Computed values

Within r²SCAN, Fe3Ni13 [P-6m2] is found to have a volume of 10.8 Å³/atom.
Within r²SCAN+rVV10, GeTeS [P2$_1$/c] is found to have a volume of 31.8 Å³/atom.
Within r²SCAN, Ge$_2$C [Cmmm] (spin-unpolarized) is found to have a volume of 19.0 Å³/atom.
Within r²SCAN, Cu$_4$HfO$_4$ (copper hafnium oxide) [P2$_1$/c] is found to have a volume of 12.9 Å³/atom.
Within r²SCAN, intermetallic Co$_5$Ir$_2$Ga [Amm2] is found to have a volume of 12.2 Å³/atom.
Within r²SCAN+rVV10, AlN (aluminum nitride) [F-43m] is found to have a volume of 10.4 Å³/atom. Experiment gives AlN (P63mc) a volume of 10.43 Å³/atom (diffraction).
Be$_2$GeON$_2$ [I-4m2] was studied in r²SCAN, where its volume equals 8.4 Å³/atom.
SrSiF$_6$ [P4$_2$/mcm] was studied in r²SCAN, where its volume equals 12.6 Å³/atom.
PtAgC (platinum silver carbide) [P3] was studied in r²SCAN, where its volume equals 14.1 Å³/atom.
Within r²SCAN, Ca$_2$GaPN$_4$ [I-4] is found to have a volume of 12.4 Å³/atom.
Within r²SCAN, Ti7Ru6Os3Sb4 [R-3m] is found to have a volume of 16.2 Å³/atom.
Within r²SCAN+rVV10, FeP$_3$N$_6$ [P6$_3$mc] is found to have a volume of 14.6 Å³/atom.
Within r²SCAN+rVV10, intermetallic Ru$_3$Bi$_5$ [P-1] is found to have a volume of 28.0 Å³/atom.
Within r²SCAN+rVV10, Hf2CO4 [C2/m] (no spin) is found to have a volume of 11.7 Å³/atom.
Within r²SCAN+rVV10, BaGa$_4$C$_5$ (barium gallium carbide) [P-42m] is found to have a volume of 17.7 Å³/atom.
Within r²SCAN, CaRuInGe$_2$ (calcium ruthenium indium germanide) [P4$_2$/mmc] is found to have a volume of 20.1 Å³/atom.
BaLa$_2$SnTe$_2$ (barium lanthanum tin telluride) [P-3m1] was studied in r²SCAN, where its volume equals 38.2 Å³/atom.
Within r²SCAN, NbMoZn4 [P63mc] is found to have a volume of 14.2 Å³/atom.
Within r²SCAN+rVV10, Ca$_4$TeSe$_3$ [R-3m] is found to have a volume of 27.2 Å³/atom.
KU$_2$O$_6$ (potassium uranium oxide) [P4mm] was studied in r²SCAN+U, where its volume equals 16.9 Å³/atom.
Within r²SCAN+rVV10, IrO$_3$F [P2$_1$/c] is found to have a volume of 12.4 Å³/atom.
Within r²SCAN, ErFe3N4 [P3121] is found to have a volume of 11.8 Å³/atom.
CuCoAuSe$_3$ (copper cobalt gold selenide) [P3m1] was studied in r²SCAN+rVV10, where its volume equals 19.4 Å³/atom.
Within r²SCAN, Ca$_4$C$_3$ (calcium carbide) [P6/mmm] is found to have a volume of 27.7 Å³/atom.
Within r²SCAN, CaTiSe2 [R-3m] is found to have a volume of 22.4 Å³/atom.
Within r²SCAN, Cr$_5$B$_4$ (chromium boride) [P6/mmm] is found to have a volume of 8.7 Å³/atom.
AlTe [R3m] was studied in r²SCAN, where its volume equals 32.7 Å³/atom.
Within r²SCAN, Ta$_4$B$_3$ (tantalum boride) [Cmcm] is found to have a volume of 12.2 Å³/atom.
Within r²SCAN, ZrNbSi$_2$ (zirconium niobium silicide) [Amm2] is found to have a volume of 16.4 Å³/atom.
CaGe$_8$ (calcium germanide) [P6$_3$mc] was studied in r²SCAN, where its volume equals 23.1 Å³/atom.
Within r²SCAN+U, YFeSc$_2$O$_6$ (yttrium iron scandium oxide) [Pc] is found to have a volume of 11.3 Å³/atom.
LiCrB$_2$O$_5$(OH) [Cc] was studied in r²SCAN+U, where its volume equals 7.6 Å³/atom.